Calculated properties

4H hexagonal Ag, uniaxial [11-20] strain of -2.4%
functional: MACE-MPA-0 (machine-learned potential)
mean atomic volume: 17.9 A^3/atom
expt.: unstrained Ag (P63/mmc): volume = 18.04 Å³/atom (diffraction)

TlNO3 [R3m]
functional: GGA-PBEsol
formation enthalpy: -0.66 eV/atom
expt.: TlNO3 (Pnma): formation enthalpy = -58.2 kcal/mol (298 K)

Ti2CN [Cmc21]
functional: OFR2
calculated electronic band gap: 0.00 eV

CaPd2P2 [P4/mmm]
functional: r2SCAN-L
formation enthalpy: -0.80 eV/atom

CaRhO6Cl [P312]
functional: GGA-PBEsol
elastic constant C13: 47.30 GPa
elastic constant C33: 128.7 GPa
elastic constant C44: 45.42 GPa
Hill-averaged Poisson ratio: 0.270
longitudinal wave velocity of the polycrystalline aggregate: 6.495 km/s
S-wave velocity of the polycrystalline material: 3.646 km/s

MgSc2ZrO6 [R3]
functional: r²SCAN
density ρ: 4.295 g/cc
average nearest-neighbor distance ⟨dNN⟩: 2.052 Å
a-axis length: 5.327 Å
c: 14.23 Å
⟨d⟩ from the Zr site to its 6 NNs: 2.114 Å

AlB2-type ScB2
functional: GGA-PBEsol
mean atomic volume: 9.8 A^3/atom
expt.: volume = 10.08 Å³/atom (diffraction)

BeZn3SeS3 [Pmm2]
functional: GGA-PBEsol
formation enthalpy: -0.83 eV/atom

K4Cu4SeS3 [Imm2], biaxially strained by +2.4% in the (010) plane
functional: HSE
maximum first-shell Cu–neighbour separation r_max: 2.499 Å
perpendicular strain ε⊥ along the (010) normal: -1.308 %

Ga3AlPSb3 [Cm], biaxially strained by +1% in the (010) plane
functional: r²SCAN
remark: without LO-TO splitting
highest optical phonon frequency at Γ: 377 cm-1

IBr3 [P-1], at 1 gigapascals
functional: PET-OMAD-S+D3(BJ) (machine-learned potential)
remark: without LO-TO splitting
highest optical phonon frequency at Γ: 224 cm-1

B2 CoZr [Pm-3m]
functional: MACE-MPA-0 (machine-learned potential)
remark: not the ground state
formation enthalpy: -0.28 eV/atom
expt.: formation enthalpy = -71.6 kJ/mol (298 K, direct synthesis calorimetry)

NaHF [C2/m]
functional: GGA-PBEsol
density ρ: 1.924 g/cc
average nearest-neighbor distance ⟨dNN⟩: 1.764 Å
a-axis length: 4.537 Å
length of lattice vector b: 4.533 Å
conventional unit cell angle β: 90.87 °
⟨d⟩ from the Na site to its 5 NNs: 2.280 Å

WTiC2 [P31m]
functional: r²SCAN
formation enthalpy: -0.07 eV/atom

Si6MoWCo4 [I4/mmm]
functional: GGA-PBEsol
density of states within about 0.4 eV of the Fermi energy: 0.727 states/eV per atom

VCr3B2 [Fmm2], uniaxial [001] strain of +1.6%
functional: HSE
remark: without LO-TO splitting
highest optical phonon frequency at Γ: 709 cm-1

CoPtSe4 [P2/m], [010] axis strained by +3%, remaining dimensions unchanged
functional: SG4
density of states within about 0.2 eV of the Fermi energy: 0.341 states/eV per atom

CaRuO4 [I41/a]
functional: r2SCAN+rVV10
calculated electronic band gap: 0.74 eV

LiInSeS [I212121]
functional: GGA-PBEsol
calculated smallest direct gap: 1.870 eV

Sr6Mg3ZnCu2 [Cmmm]
functional: HSE
density of states within about 0.4 eV of the Fermi energy: 0.741 states/eV per atom
shear modulus (VRH average): 11.75 GPa
modulus of elasticity (Hill average): 29.97 GPa
highest Γ-point phonon frequency of the simulation cell: 162.6 cm-1
formation energy referenced to the P4/mmm phases of Sr2MgZn and Sr2MgCu: 4.963 meV atom⁻¹
Hill-averaged Poisson ratio: 0.276

Cr2InGaO6 [Pm]
functional: r²SCAN
remark: doubtful: the cells may differ in a second way, such as a distortion that only some of them made, so their differences needn't come from the stated change
minimum optical phonon frequency ω_min at the Γ point (imaginary modes negative): 99.05 cm-1

InTaO4 [C2/m], with the lattice vectors of InVO4
functional: GGA-PBEsol
remark: without LO-TO splitting
highest optical phonon frequency at Γ: 1021 cm-1
expt.: unstrained InTaO4 (P2/c): highest zone-centre phonon = 829 cm⁻¹ (powder, Raman scattering)

InGeGaTe3 [I4mm], biaxially strained by +2% in the (100) plane
functional: GGA-PBEsol
E_strain: 3.464 meV atom⁻¹
direction-averaged in-plane stress σip (positive for tension): 1.175 GPa

Be2Sn2P3As [C2]
functional: LAK
remark: doubtful: it includes the strain energy of another functional's geometry
formation enthalpy: -0.24 eV/atom

YInAl2N4 [I-4]
functional: r²SCAN
minimum optical phonon frequency ω_min at the Γ point (imaginary modes negative): 169.4 cm-1

BaSrSb2O4Cl2 [Amm2]
functional: LDA
mean atomic volume: 18.9 A^3/atom

KCa2InBr6 [R3]
functional: MACE-MPA-0 (machine-learned potential)
formation enthalpy: -1.87 eV/atom

MoRuNi2 [I-4m2]
functional: BEEF-vdW
density of states within about 0.2 eV of the Fermi energy: 1.040 states/eV per atom
average Fermi velocity: 2.614 10⁵ m/s

Cd4HgSeTe4 [I-4], [110] axis strained by +2.4%, remaining dimensions unchanged
functional: r²SCAN
calculated electronic band gap: 0.67 eV

kagome-staircase Ni3V2O8
functional: GGA-PBEsol
formation enthalpy: -1.63 eV/atom

Ga3B4As7 [R3m]
functional: WC
calculated electronic band gap: 0.45 eV

Cd2SnGeAs4 [I-4]
functional: HSE
formation energy referenced to the I-42d phases of CdSnAs2 and CdGeAs2: 2.656 meV atom⁻¹